Ba5In4Te4S7 (Imm2, no. 44)
functional: SCAN
energy of formation: -1.53 eV per atom

baddeleyite-type HfO2
functional: r²SCAN0
lattice constant a: 5.100 Å
lattice constant b: 5.162 Å
lattice constant c: 5.273 Å
cell angle β: 99.40 degrees
experiment: a = 5.117, b = 5.175, c = 5.291 Å (on the paper's own axes)

beta-Ga2Se3 (Cc)
functional: vdW-DF-cx
volume: 24.5 Å³ per atom
experiment: volume 24.56 Å³/atom (diffraction)

AlSb
functional: PET-OMat (a learned potential that was trained on PBE), at its own relaxed structure and not DFT's
volume: 30.2 Å³ per atom
experiment: volume 28.86 Å³/atom (diffraction)

chalcopyrite LiInTe2 (I-42d)
functional: BEEF-vdW
energy of formation: -0.64 eV per atom

Mn5Si3-type Zr5Si3 (P6_3/mcm, no. 193)
functional: PBE+D3
energy of formation: -0.90 eV per atom
experiment: formation enthalpy -613 kJ/mol

cubic perovskite RbMnF3
functional: r²SCAN0
volume: 15.0 Å³ per atom

InSb2S4Cl (C2/m), on the r2SCAN+rVV10 structure
functional: G0W0 from HSE06
calculated band gap: 2.53 eV
experiment: band gap 1.8 eV (UV-vis diffuse reflectance)